Calculations on HfMo2ReS8 (P3m1) with DFT-LDA yield an electronic DOS in a window of about ±0.4 eV centered on the Fermi energy of 0.284 states/eV per atom and a maximum spin magnetic moment on a single atom of 0.002 μ_B. Calculations on WZrSeTe3 (P3m1) with rev-vdW-DF2 yield an electronic DOS in a window of about ±0.2 eV centered on the Fermi energy of 0.337 states/eV per atom. Calculations on AlSi2TaO8 (I-4m2) (on the lattice of ScSi2TaO8) with DFT (PBEsol) yield a hole conductivity effective mass (directional harmonic mean) of 2.198 mₑ. With DFT (PBEsol), we obtain for FeCoPtNi5 (P4/mmm) a total magnetic moment per atom of 1.04 μB/atom. With BLYP, we obtain for OsPSb (Pmn21) (remark: doubtful: it includes the strain energy of another functional's geometry) a formation energy of -0.10 eV atom⁻¹. Calculations on alpha-PtO2 (P-3m1) (+1.2% biaxial strain in the (0001) plane) with PET-MAD-S 1.6+D3(BJ) (machine-learned potential) yield an E_strained − E_unstrained of 4.459 meV per atom and an average of the two in-plane principal stresses (tension taken as positive) of 5.231 GPa. Calculations on LaMn2SbBi (P3m1) with RPBE yield a total magnetic moment per atom of 0.03 μB/atom. With HSE06@PBE, we obtain for Zr3Ge3N8 (Imm2) (-1% uniaxial strain along [001]) a theoretical electronic band gap of 1.71 eV. Calculations on RuSiS4 (Cmmm) with PET-OMat-S (machine-learned potential) yield a formation energy of -0.24 eV atom⁻¹. With DFT-LDA, we obtain for CoCuGa6 (P-6m2) (remark: doubtful) an electronic DOS in a window of about ±0.2 eV centered on the Fermi energy of 0.425 states/eV per atom. Calculations on Li2SbTaO6 (R3) with HSE06@PBE yield a theoretical smallest direct gap of 4.869 eV. With DFT (PBEsol), we obtain for ordered Ba0.5Sr0.5ZrO3 (P4/mmm) (P4/mmm order with 33% unlike pairs) (remark: doubtful: it includes the strain energy of another functional's geometry) an energy relative to the Imm2 ordering of 15.17 meV per atom. With PET-OMat-S (machine-learned potential), we obtain for IrCu (Pm-3m) a ΔE relative to the CuPt-type structure of 219.2 meV per atom. Calculations on CdS (P63mc) (at 1 GPa) with DFT-LDA yield a V/N of 23.4 Å³ per atom. When CdS (F-43m) at ambient pressure is measured, the volume is 24.81 Å³/atom (diffraction). Calculations on α-cristobalite SiO2 (P41212) (+2.4% uniaxial strain along [100], other dimensions held) with BKS (force field) yield an E_strained − E_unstrained of 1.530 meV per atom and a tension-positive uniaxial stress of 1.522 GPa. Calculations on Al2B2N3P (Cm) with DFT (PBEsol) yield a lattice constant a of 13.03 Å, a b lattice parameter of 2.692 Å, a lattice parameter c of 5.028 Å, a density of 2.875 g/cm^3, a ⟨dNN⟩ of 1.614 Å and a lattice angle β of the conventional cell of 103.3 °.